## Al (Fm-3m)
WC results
volume: 16 Å³ per atom
measured: volume = 16.41 Å³/atom (diffraction)

## Ti₂BiLaO₆ (P4/mmm, no. 123), at 8 GPa
PET-OMat-S (machine-learned potential) results
volume: 12 Å³ per atom

## Sb₄S₃Te₃ (C2/m, no. 12), +2% biaxial strain in the (001) plane
DFT-LDA results
volume: 29 Å³ per atom

## TiNiSi2 (P4/mmm), +1% uniaxial strain along [001]
DFT (PBEsol) results
volume: 12 Å³ per atom

## PtMn (P4/mmm), at 10 GPa, started as P4/mmm
MACE-MPA-0 (machine-learned potential) results
volume: 14 Å³ per atom
measured: PtMn (P4/mmm) at ambient pressure: volume = 13.79 Å³/atom (diffraction)

## ZnCdTe₂ (P4̄m2, no. 115), -3% biaxial strain in the (001) plane
PW91 results
volume: 31 Å³ per atom

## Ni₄GeSi₃ (Pm, no. 6)
GFN1-xTB (tight binding) results
remark: doubtful: it relaxed to a cell whose proportions differ from the given one's by over 8%
volume: 14 Å³ per atom

## Fe₄O₃F₅ (Cmcm, no. 63)
PET-OMat-S (machine-learned potential) results
remark: not the ground state; doubtful: it relaxed to a cell whose proportions differ from the given one's by over 8%
volume: 12 Å³ per atom

## Y₂GeSiO₇ (Cm, no. 8), -0.75% uniaxial strain along [001]
MACE-MPA-0 (machine-learned potential) results
volume: 14 Å³ per atom

## cubic double perovskite WMnSr₂O₆
r2SCAN meta-GGA results
volume: 13 Å³ per atom
measured: WMnSr2O6 (P21/c): volume = 12.92 Å³/atom (diffraction)

## AlB₂N₃ (P3̄m1, no. 164)
PBE+D3(BJ) results
volume: 11 Å³ per atom

## In₂Sc₅N₇ (Immm, no. 71), -1.6% uniaxial strain along [100]
PET-OMAD-S (machine-learned potential) results
volume: 11 Å³ per atom

## Al₄P₃As (I4̄2m, no. 121)
GFN1-xTB (tight binding) results
volume: 21 Å³ per atom

## Sn₃S₄Se₂ (P3̄m1, no. 164), -1.5% biaxial strain in the (0001) plane
MACE-MPA-0+D3(BJ) (machine-learned potential) results
volume: 23 Å³ per atom

## NiRu₅Ge₃Si₃ (Imm2, no. 44)
PET-OMAD-S (machine-learned potential) results
volume: 13 Å³ per atom

## Li₁₃Ge₅ (P3̄m1, no. 164)
DFT (PBEsol) results
volume: 15 Å³ per atom

## TlAuI₄ (P2₁/c, no. 14), +1.5% biaxial strain in the (001) plane
rev-vdW-DF2 results
volume: 40 Å³ per atom

## SnZrSi₂O₈ (Immm, no. 71)
rigid-ion Morse (force field) results
volume: 10 Å³ per atom

## SnGaYMgN₄ (Pm, no. 6)
PET-OMat-S (machine-learned potential) results
volume: 15 Å³ per atom

## NiAl5 (C2/m), -4.5% uniaxial strain along [100]
r2SCAN meta-GGA results
volume: 14 Å³ per atom

## NiRuSi₂ (P4/mmm, no. 123)
SevenNet-l3i5 (machine-learned potential) results
volume: 12 Å³ per atom

## Ba₂SeI₂ (Ibam, no. 72)
MACE-MPA-0+D3(BJ) (machine-learned potential) results
volume: 46 Å³ per atom

## Ge₇Sn (P3m1, no. 156), +1.5% biaxial strain in the (0001) plane
DFT (PBE) results
volume: 26 Å³ per atom

## ReBaO₃ (P6₃mc, no. 186), +2% biaxial strain in the (0001) plane
DFT (PBEsol) results
volume: 16 Å³ per atom